Computed values

At the PBEsol level, monoclinic C1 Ge1 Si8 Sn6 (Cm, monoclinic) (+0.8% strain applied along the [001] axis) shows an electronic DOS in a window of about ±0.4 eV centered on the Fermi energy of 0.221 states/eV per atom.
According to PBEsol, cubic ThSn3 intermetallic (Pm-3m, cubic) (at the lattice parameters of ThRh3) (remark: without LO-TO splitting) has a maximum zone-center phonon frequency (no LO-TO splitting) of 296 cm-1.
At the PBEsol level, a two-dimensional (2D) nanosheet of tantalum molybdenum selenide (TaMoSe4) (+2% in-plane uniaxial strain perpendicular to the shortest lattice vector, other dimensions fixed) shows a theoretical energy band gap of 0.0 eV.
According to r2SCAN+rVV10, trigonal ordered CuIn0.5Al0.5O2 (P-3m1, trigonal) has a theoretical direct gap E_g,dir of 1.829 eV.
According to PBEsol, monoclinic zinc tin oxide (Zn2Sn3O8) (C2/m, monoclinic) (at 3 GPa) has a length of lattice vector a of 9.720 Å, a lattice constant b of 6.110 Å, a unit cell dimension c of 5.394 Å, a D_calc of 6.469 g cm⁻³, a nearest-neighbor distance averaged over all atoms of 2.017 Å and a shortest center-to-vertex distance in the Sn coordination polyhedron of 2.028 Å.
According to WC, trigonal ordered CuS0.5Te0.5 (P3m1, trigonal) has an electronic DOS in a window of about ±0.2 eV centered on the Fermi energy of 0.735 states/eV per atom.
At the MACE-MPA-0 (machine-learned potential) level, monoclinic Hf4AuAgAl6 intermetallic (C2/m, monoclinic) ((001) plane strained biaxially by +2%) shows a mean atomic volume of 18 Å^3/atom.
According to PET-MAD-S 1.6 (machine-learned potential), tetragonal tungsten rhenium oxide (WReO6) (P4/mmm, tetragonal) ((110) plane strained biaxially by -1.5%) has an E_strain of 8.258 meV atom⁻¹ and a ⟨σ_∥⟩ (tension positive) of -6.787 GPa.
As measured, BN (hexagonal (layered), P63/mmc) has a smallest direct gap of 6.42 eV (film, 300 K, photocurrent excitation spectroscopy). At the HSE06+D3(BJ) level, w-BN (P63mc, hexagonal) ((10-10) plane strained biaxially by +1.5%) shows a theoretical direct gap E_g,dir of 9.786 eV.
Experiment gives ZrC (Fm-3m) a zone-centre TO phonon of 13 THz (zone-centre optical mode, TO and LO not distinguished). According to SevenNet-l3i5 (machine-learned potential), rock-salt ZrC (Fm-3m, cubic) (remark: without LO-TO splitting) has a maximum zone-center phonon frequency (no LO-TO splitting) of 295 cm-1.
According to r²SCAN, orthorhombic ordered In0.75Ga0.25Te0.75Se0.25 (Immm, orthorhombic) has a mean atomic volume of 28 Å^3/atom.
At the rev-vdW-DF2 level, Mn2PBr (R3m) (at 6 GPa) shows a theoretical energy band gap of 0.0 eV.
According to MACE-MPA-0 (machine-learned potential), rhombohedral Bi1 Cl12 K4 P1 (R-3m, rhombohedral) (remark: without LO-TO splitting) has a maximum zone-center phonon frequency (no LO-TO splitting) of 434 cm-1.
According to r²SCAN, Hf3Zr3O2 (C2) has an electronic DOS in a window of about ±0.2 eV centered on the Fermi energy of 0.572 states/eV per atom.
Measurements on unstrained CdGa2Se4 (I-4) find a band gap of 2.43 eV (single crystal, photoelectric measurements). At the HSE06@PBE level, tetragonal cadmium gallium selenide (CdGa2Se4) (I-4, tetragonal) (at the lattice parameters of CdGa2S4) shows a theoretical energy band gap of 2.4 eV.
According to HSE06@PBE, a two-dimensional (2D) nanosheet of Ge1 I2 La1 Y1 (under an in-plane biaxial strain of +0.75%) (remark: doubtful) has an IP of 5.0 eV.